We ran GGA-PBEsol on TiRuO4 [No. 65] ([001], [010] shear strain component = +1.2%) and found that its average nearest-neighbor distance is 1.952 Å, its minimum first-shell distance around Ti is 1.955 Å and its largest Ti–ligand distance in the first coordination shell is 1.988 Å.

We ran MACE-MPA-0 (machine-learned potential) on ZrTa2C3 [C2/m] (+0.75% biaxial strain in the (001) plane) and found that its V/N is 11.8 Å3/atom.

When W2Mo5 [C2/m] (at 2.5 GPa) is calculated with GGA-PBEsol, the electronic density of states near the Fermi level (within about 0.2 eV) is 0.564 states/eV per atom.

In the lab, Cu3SbS3 (I-43m) shows a volume of 19.51 Å³/atom (diffraction). We ran GGA-PBEsol on Cu3SbS3 [No. 161] and found that its V/N is 18.0 Å3/atom.

We ran GGA-PBEsol on ErHfC4 [No. 47] (under biaxial strain of +1.5% in the (010) plane, other dimensions fixed) and found that its average nearest-neighbor distance is 1.899 Å, its minimum first-shell distance around Hf is 2.387 Å and its largest Hf–ligand distance in the first coordination shell is 2.404 Å.

When K2SeBr6 [No. 225] is calculated with LDA (remark: doubtful), the direction-averaged hole mass m_h (harmonic mean) is 0.875 m_e.

When Hg2HfSe4 [I-4] is calculated with mBJ, the average electron effective mass is 0.47 m_e.

As measured, unstrained Ti (P63/mmc) has a volume of 17.64 Å³/atom (diffraction). We ran GGA-PBE on omega-phase Ti (ε_[11-20] = +1%, uniaxial) and found that its V/N is 17.2 Å3/atom.

We ran GGA-PBEsol on TiMoN2 [No. 187] and found that its heat of formation is -1.24 eV atom⁻¹.

We ran r²SCAN on ordered Na0.5Li0.5Cl [No. 123] and found that its average electron effective mass is 0.43 m_e.

In experiments on Os (P63/mmc), the volume is 13.98 Å³/atom (diffraction). When Os [P63/mmc] is calculated with GGA-PBEsol, the V/N is 14.0 Å3/atom.

We ran LDA on ZrPt3Si3Ge [No. 6] (external pressure of 4 GPa) and found that its electronic density of states near the Fermi level (within about 0.2 eV) is 0.422 states/eV per atom.

Measurements on GaN (F-43m) find a density of 6.095 g/cm³ (zincblende) and a = 4.52 Å (β). We ran GGA-PBEsol on zinc blende GaN [No. 216] and found that its density is 6.109 g/cc, its average nearest-neighbor distance is 1.948 Å, its lattice parameter a is 4.499 Å and its shortest interatomic distance involving Ga is 1.948 Å.

We ran r²SCAN on TaCrN2 [No. 44] (using the TaNbN2 cell parameters) and found that its average nearest-neighbor distance is 2.200 Å and its average distance from the Cr site to its 6 nearest neighbors is 2.235 Å.

We ran GGA-PBEsol on Sr3NCl3 [Pm-3m] and found that its lowest q = 0 optical phonon frequency ν_opt (minus sign if imaginary) is -119.6 cm⁻¹ and its birefringence (n_e − n_o) is 0.000.

We ran GGA-PBEsol on Pb2AsVO6 [No. 38] and found that its density is 6.873 g/cc, its average nearest-neighbor distance is 1.871 Å, its lattice parameter a is 7.481 Å, its b lattice parameter is 5.953 Å, its lattice parameter c is 6.905 Å and its average distance from the As site to its 6 nearest neighbors is 2.270 Å.

We ran GGA-PBEsol on TaAs [No. 109] ((001) biaxial strain, ε = +1%) and found that its out-of-plane strain normal to (001) is -1.034 %.

Measurements on Y2Si2O7 (C2/m) find a volume of 12.92 Å³/atom (280 K, diffraction). We ran GGA-PBE on thortveitite-type Y2Si2O7 and found that its V/N is 13.3 Å3/atom.

When H2ZnSO5 [No. 2] is calculated with mBJ (remark: doubtful: the differences between the cells may be largely numerical noise or rounding), the direction-averaged hole mass m_h (harmonic mean) is 2.086 m_e.

We ran MACE-MPA-0 (machine-learned potential) on HfTi3Si4 [Pm] (+2% biaxial strain in the (001) plane) and found that its V/N is 15.7 Å3/atom.

We ran GGA-PBE on AsTaO4 [No. 65] (using the SbTaO4 cell parameters) and found that its average electron effective mass is 0.51 m_e.

When MnNiTi2O6 [No. 146] is calculated with PBE+U, the V/N is 10.8 Å3/atom.

Measurements on unstrained Mo3TlTe3 (P63/m) find a volume of 25.20 Å³/atom (diffraction). When Mo3TlTe3 [No. 176] (ε_[0001] = -1.6%, uniaxial) is calculated with PET-MAD-S 1.6 (machine-learned potential), the V/N is 26.8 Å3/atom.

We ran RPBE on Hf2ZrTiO8 [P-42m] and found that its calculated E_gap is 3.41 eV.

We ran GGA-PBE on ordered Cd0.5Zn0.5S [No. 160] (remark: without LO-TO splitting) and found that its ω_max(Γ) is 309 cm⁻¹.

We ran GGA-PBE on Nb3Ir [Pm-3n] and found that its lowest q = 0 optical phonon frequency ν_opt (minus sign if imaginary) is 107.2 cm⁻¹.

We ran GFN1-xTB (tight binding) on Al3PAs2 [P3m1] (at 2 GPa) and found that its V/N is 20.9 Å3/atom.

Experiment gives SiO2 (P42/mnm) a formation enthalpy of -3.0207 eV/atom (stishovite, 298 K). When stishovite (SiO2) [P42/mnm] is calculated with r²SCAN (remark: doubtful: it includes the strain energy of another functional's geometry), the heat of formation is -2.88 eV atom⁻¹.

When SrAl4 [No. 139] is calculated with GGA-PBEsol, the V/N is 21.8 Å3/atom.

When Zr3GeO8 [No. 71] (ε_[010] = -2%, uniaxial) is calculated with PBE0@PBE, the calculated E_gap is 4.65 eV.

We ran PET-OMat-S (machine-learned potential) on NiLiSe2S2 [P2/m] and found that its bulk elastic modulus is 52 GPa.

We ran GGA-PBE on Ag [No. 225] (remark: doubtful: it includes the strain energy of another functional's geometry) and found that its energy difference ΔE with respect to the P63/mmc phase is -0.56 meV atom⁻¹.